Simulation summary

* M'-type YTaO4, -2% biaxial strain in the (100) plane: DFT-r2SCAN lattice parameter a 5.180 Å, b lattice parameter 5.350 Å, lattice parameter c 5.199 Å, crystallographic density Dx 7.740 g/cm3, average nearest-neighbor distance ⟨dNN⟩ 1.968 Å, shortest Y nearest-neighbour distance 2.277 Å [lab value: YTaO4 (M' monoclinic, P2/c): density 7.55 g/cm³ (lightly doped phosphor); YTaO4 (P2/c): a = 5.11, c = 5.292 Å (XRD, on the paper's own axes)]